As measured, SrPb3 (P4/mmm) has a volume of 30.84 Å³/atom (diffraction).
Task: estimate the mBEEF result for SrPb3 (space group No. 221).
Answer: average volume per atom 31.2 Å3/atom

Q: What does MS-PBEl give for Ru4FeAl3 (space group No. 123) (-0.75% axial strain in the [001] direction)?
A: The calculated band-gap energy is 0.00 eV.

Task: estimate the optB86b-vdW result for Sr2HfNbSe6 (space group No. 123).
Answer: mean density of states in a window of roughly ±0.2 eV centred on E_F 0.331 states/eV per atom

Task: estimate the r2SCAN+D3(BJ) result for V5S4Se6 (space group No. 156) (-3.6% axial strain in the [1-100] direction).
Answer: average volume per atom 18.2 Å3/atom

Q: What does HSE06 give for PbHg4SSe4 (space group No. 160)?
A: The mean density of states in a window of roughly ±0.2 eV centred on E_F is 0.173 states/eV per atom.

Task: estimate the AK13 result for C30H20 (space group No. 2) (at 1 GPa).
Answer: calculated smallest direct gap 1.636 eV

Q: What does r2SCAN+rVV10 give for Hf2PtSi2 (space group No. 12) (keeping the Hf2NiSi2 lattice)?
A: The calculated band-gap energy is 0.00 eV.

Q: What does PBEsol give for zinc aluminate spinel (+3.6% (111) biaxial strain)?
A: The reciprocal of the direction-averaged inverse hole effective mass is 0.820 m_0, the elastic strain energy is 30.59 meV per atom and the mean in-plane stress σ_∥ (positive = tensile) is 13.78 GPa.